Li3CeBi2 in P-3m1, -1.5% biaxial strain in the (10-10) plane
functional: HSE06 hybrid DFT
atomic volume: 23.3 Å^3/atom
measured: unstrained Li3CeBi2 (P-3m1): volume 23.63 Å³/atom (200 K, diffraction)

wolframite-type nickel molybdate
functional: r2SCAN+rVV10
remark: not the ground state
atomic volume: 10.4 Å^3/atom

cubic Nb2WZr in Fm-3m, #225
functional: MS0
atomic volume: 17.9 Å^3/atom

tetragonal indium antimonide (InSb) in I4/m, #87
functional: MACE-MPA-0 (machine-learned potential)
atomic volume: 28.9 Å^3/atom
measured: InSb (F-43m): volume 34.12 Å³/atom (diffraction)

monoclinic In3PAsSb in Cm, #8
functional: PET-OMAD-S (machine-learned potential)
atomic volume: 29.1 Å^3/atom

monoclinic RhNaRb2I4Br2 in C2/m, #12, under 2 GPa pressure
functional: AM05
atomic volume: 33.3 Å^3/atom

fluorite-type Sn2Pt in Fm-3m, #225, ε_biax = +1% in the (111) plane
functional: PET-OMAD-S (machine-learned potential)
atomic volume: 22.4 Å^3/atom
measured: unstrained Sn2Pt (Fm-3m): volume 22.19 Å³/atom (diffraction)

orthorhombic calcium trisulfide (CaS3) in Aea2, #41, ε_biax = -0.75% in the (001) plane
functional: DFT-LDA
atomic volume: 20.2 Å^3/atom

tetragonal ZnAgAu2Zr2Mg2 in P-4m2, #115
functional: GGA-PBEsol
atomic volume: 18.0 Å^3/atom

Li2Ca2BrCl5 in P1
functional: SevenNet-0 (machine-learned potential)
atomic volume: 25.1 Å^3/atom

trigonal Y3TeS2 in P-3m1, #164
functional: PET-OMat-S (machine-learned potential)
atomic volume: 23.7 Å^3/atom

rhombohedral Au3RbGe in R3m, #160
functional: HSE06 hybrid DFT
atomic volume: 25.0 Å^3/atom

beta-Cu3Ti, -1.5% [100] uniaxial strain
functional: HSE06 hybrid DFT
atomic volume: 12.8 Å^3/atom

Bi8Pd3Rh in C2/m
functional: PET-MAD-S 1.6 (machine-learned potential)
atomic volume: 25.8 Å^3/atom

Ca4CdCuO6 in C2/m
functional: HSE06 hybrid DFT
atomic volume: 13.4 Å^3/atom

NbV3C4 in Pm-3m
functional: r2SCAN-L
atomic volume: 9.7 Å^3/atom

tetragonal NiPd2V in P4/mmm, #123
functional: r2SCAN meta-GGA
atomic volume: 13.3 Å^3/atom

B2 cobalt aluminide in Pm-3m, #221
functional: EAM (force field)
atomic volume: 13.1 Å^3/atom

tetragonal In2La4Ca2SO in I4/mmm, #139
functional: MACE-MPA-0 (machine-learned potential)
atomic volume: 28.5 Å^3/atom

tetragonal ordered Al0.5In0.5O in I4mm, #107
functional: DFT-LDA
atomic volume: 14.7 Å^3/atom

InAl4As4P in R3m
functional: r2SCAN meta-GGA
atomic volume: 23.4 Å^3/atom

tetragonal CsRb2TeH in P4/mmm, #123
functional: GGA-PBEsol
atomic volume: 35.7 Å^3/atom

monoclinic aluminum selenide (Al2Se3) in Cc, #9, ε_biax = -1% in the (001) plane
functional: r2SCAN meta-GGA
atomic volume: 24.9 Å^3/atom
measured: unstrained Al2Se3 (Cc): volume 24.63 Å³/atom (diffraction)

tetragonal NbSr2O4 in I4/mmm, #139
functional: GGA-PBEsol
atomic volume: 14.3 Å^3/atom